Simulation summary

formula  space group  case  functional  remark  volume [Å³ per atom]  experiment
C<sub>16</sub>H<sub>11</sub>IO  P1  -  HSE06+D3  -  11.3  -
CuF<sub>2</sub>  P4<sub>2</sub>/mnm  -  hybrid DFT (HSE06)  -  11.3  CuF2 (P21/c): volume 11.45 Å³/atom (diffraction)
RhNiSi<sub>3</sub>Ge  Cm  -  DFT (PBEsol)  -  14.5  -
TiFe2Sn  P4/mmm  -  DFT (r2SCAN)  -  13.5  TiFe2Sn (Fm-3m): volume 14.01 Å³/atom (diffraction)
MoNi4  I4/m  +1.5% uniaxial strain along [110]  PET-OMat-S (machine-learned potential)  -  11.7  unstrained MoNi4 (I4/m): volume 11.66 Å³/atom (diffraction)
TiCo<sub>6</sub>Ge<sub>6</sub>  P6/mmm  -2.25% [0001] uniaxial strain  DFT (r2SCAN)  -  12.5  -
Pd<sub>2</sub>Ge  P6<sub>3</sub>/mmc  -  PET-OMat-S (machine-learned potential)  -  15.3  -
LaCe2Sn3Bi6  C2/m  +2% uniaxial strain along [010]  MACE-MPA-0 (machine-learned potential)  -  29.7  -
In<sub>6</sub>As<sub>5</sub>Sb  P3m1  -  MACE-MPA-0+D3(BJ) (machine-learned potential)  -  29.7  -
TaNi<sub>2</sub>P<sub>2</sub>  P-3m1  -  DFT (r2SCAN)  -  13.4  -
Cd2Zn3Se5  I-4m2  +1.2% biaxial strain in the (001) plane  hybrid DFT (HSE06)  -  25.6  -
As<sub>2</sub>S<sub>3</sub>  P-1  +1% equibiaxial strain in (001)  rev-vdW-DF2  -  24.7  unstrained As2S3 (P-1): volume 24.42 Å³/atom (diffraction)
HBr phase III  -  -  MACE-MPA-0+D3(BJ) (machine-learned potential)  doubtful: it relaxed to a cell whose proportions differ from the given one's by over 8%  23.8  volume 23.36 Å³/atom (diffraction)
Pt<sub>3</sub>Cu<sub>5</sub>  Cmmm  -  PET-MAD-S 1.6 (machine-learned potential)  -  13.1  -
Pd<sub>3</sub>Ni<sub>3</sub>Ag<sub>2</sub>AuGa<sub>6</sub>  R3  -  hybrid DFT (HSE06)  -  15.6  -
FeAlSn  I4mm  -  SCAN  -  15.3  -
Zr<sub>3</sub>TaNb<sub>8</sub>  R3m  -0.5% equibiaxial strain in (10-10)  hybrid DFT (HSE06)  -  19.5  -
Si<sub>5</sub>Ge<sub>6</sub>C  P3m1  -1.5% [0001] uniaxial strain  DFT (r2SCAN)  -  19.7  -
Hg2Cd3Te5  R3m  +2% biaxial strain in the (11-20) plane  hybrid DFT (HSE06)  -  36.2  -
La2YAu3O6  C2/m  -  SevenNet-l3i5 (machine-learned potential)  -  18.9  -
Ta<sub>2</sub>MoS<sub>4</sub>Se<sub>2</sub>  P-6m2  +1.5% equibiaxial strain in (0001)  DFT-LDA  -  19.5  -
Sc<sub>4</sub>ZrCd<sub>5</sub>  P4/mmm  -  DFT (r2SCAN)  -  21.8  -
In<sub>3</sub>NP<sub>2</sub>  P3m1  -1.6% equibiaxial strain in (0001)  DFT (r2SCAN)  -  21.7  -
V<sub>2</sub>Al<sub>5</sub>Fe  Cmmm  5 GPa  DFT (PBEsol)  -  13.7  -